Compound; Symmetry; Case; Functional; Remark; Result; measured
Fe8GaC4; I4/m; -; r2SCAN; -; calculated Eg 0.00 eV; -
Au2SnBi; Pmmn; -; PET-OMat-S (machine-learned potential); -; average volume per atom 25.0 A^3/atom; -
Na4Cu2I5Cl; C2/m; -; r2SCAN; doubtful; CBM effective mass 0.30 mₑ; -
GaS; R-3m; -2% isotropic strain within the (10-10) plane; vdW-DF; -; calculated Eg 1.79 eV; GaS (3-layer polytype, R-3m): band gap 2.55 eV (film, room-temperature photoluminescence)
Mo5Al2C2N; R-3m; lattice fixed to that of Ti5Al2C2N; r2SCAN+rVV10; -; electronic density of states near the Fermi level (within about 0.2 eV) 0.748 states/eV per atom; -
MnSn2TaO8; Immm; -; PBEsol; -; average volume per atom 11.6 A^3/atom; -
BaAgSb; P-6m2; -; PBEsol; -; ΔHf -0.78 eV per atom; -
Ca4Ga3Ge; Pmm2; -; r2SCAN; -; average volume per atom 26.0 A^3/atom; -